crystal; symmetry; functional; bulk modulus [GPa]; lab value
TiNbWBi intermetallic; P4/nmm; r²SCAN; 71; -
MnTaO2N; Cc; r²SCAN+rVV10; 191; -
NaBC7; Pm; r²SCAN; 110; -
MgGaAsSe; Pmn21; PBEsol; 56; -
MgHf2ZnAl8 intermetallic; Pmmm; r²SCAN; 100; -
MoReN (molybdenum rhenium nitride); P63mc; r²SCAN; 378; -
CsY5Ni4Bi4Te2; P-3m1; r²SCAN+rVV10; 60; -
Th4TiN5; Immm; r²SCAN; 189; -
IrPd4Pt19Cu8 intermetallic; Cmmm; r²SCAN; 238; -
Sr3LaAlNb4SiO14; P21; r²SCAN; 125; -
YSi2; Cmcm; r²SCAN; 87; -
SrLa3Al4O12 (strontium lanthanum aluminum oxide); Im-3m; r²SCAN; 200; -
beta-HfB2O5; -; r²SCAN; 240; bulk modulus = 223 GPa (single crystal, synchrotron single-crystal X-ray diffraction in a diamond anvil cell)
CaPd3O4; Pm-3n; r²SCAN; 184; -
W5Ge3 (tungsten germanide); I4/mcm; r²SCAN; 256; -
NiAlO(AsO4); P-1; r²SCAN+U; 142; -
Zn5Re2N8 (zinc rhenium nitride); P-4; r²SCAN; 117; -
Ag2HfCl6 (silver hafnium chloride); P-31m; r²SCAN+rVV10; 46; -
La2RuPtAl2 intermetallic; Pmc21; r²SCAN; 91; -
CuHg3Br7; R-3; r²SCAN+rVV10; 26; -
TiNb2Se6; P-3m1; r²SCAN+rVV10; 42; -
Rb5Li4CuMg2Zn3TeS9; Imm2; r²SCAN+rVV10; 33; -
LiCe2Os3 intermetallic; C2/m; r²SCAN; 127; -
MgNiSiO4 olivine; -; r²SCAN+U; 143; -